First-principles data

When cubic ordered Al0.75In0.25N (space group Pm-3m) is calculated with PET-OMAD-S (machine-learned potential), the atomic volume is 9.6 Å3/atom. We ran PET-OMat-S (machine-learned potential) on rhombohedral LaBiFe2O6 (space group R3) (-0.8% (0001) biaxial strain) and found that its atomic volume is 12.6 Å3/atom. We ran PBE on tetragonal W2CuAl5 (space group P4/mmm) (+0.8% (110) biaxial strain) and found that its atomic volume is 15.0 Å3/atom. When trigonal Al2YSc3O9 (space group P3m1) is calculated with PBEsol, the atomic volume is 10.6 Å3/atom. When Zn2SiGeN4 (space group Pc) (+1% biaxial strain in the (001) plane) is calculated with MACE-MPA-0 (machine-learned potential), the atomic volume is 11.4 Å3/atom. When tetragonal Pb3Hf2O7 (space group I4/mmm) is calculated with SevenNet-l3i5 (machine-learned potential), the atomic volume is 15.2 Å3/atom. We ran PBEsol on gallium monophosphide (GaP) and found that its atomic volume is 20.1 Å3/atom. In the lab, it shows a volume of 20.24 Å³/atom (diffraction). We ran LAK on hexagonal dipotassium peroxide (KO) (space group P-62m) and found that its atomic volume is 17.9 Å3/atom. In experiments on KO (Cmce), the volume is 19.10 Å³/atom (diffraction). We ran PBE+U on monoclinic Sr2MnP2O9 (space group P2_1/m) and found that its atomic volume is 13.2 Å3/atom. When tetragonal perovskite barium metatitanate (-1.5% (100) biaxial strain) is calculated with LAK, the atomic volume is 13.2 Å3/atom. In experiments on unstrained BaTiO3 (P4mm), the volume is 12.86 Å³/atom (diffraction). When orthorhombic ditantalum pentoxide (Ta2O5) (space group Cmmm) (initial space group Cmmm) is calculated with WC, the atomic volume is 13.8 Å3/atom. Measurements on Ta2O5 (Pmmm) find a volume of 12.73 Å³/atom (diffraction). When orthorhombic TaGeSi (space group Fdd2) (+1% axial strain in the [100] direction) is calculated with PET-OMat-S (machine-learned potential), the atomic volume is 15.7 Å3/atom. We ran PBEsol on PtCoO2 (space group R-3m) (+3% uniaxial strain along [0001]) and found that its atomic volume is 10.2 Å3/atom. When cubic ordered Mg0.5Zn0.5 (space group Pm-3m) is calculated with PET-MAD-S 1.6 (machine-learned potential), the atomic volume is 17.2 Å3/atom. When tetragonal SnPbS2 (space group P4/nmm) is calculated with LDA, the atomic volume is 23.8 Å3/atom. We ran rev-vdW-DF2 on InGaSbCl (space group P3m1) and found that its atomic volume is 30.0 Å3/atom.